Simulation summary

compound; space group; case; functional; cell volume per atom [Å^3/atom]; experimental value
rhombohedral Na3ZnF6; R3, No. 146; -; DFT (PBEsol); 13.0; -
O; Cmcm; at 1.5 GPa; DFT-LDA; 9.8; -
cinnabar (mercury(II) sulfide); P3221, No. 154; -; SCAN+rVV10; 24.6; volume = 23.55 Å³/atom (diffraction)
rhombohedral HgGeO3; R-3c, No. 167; -; PBE0; 10.6; -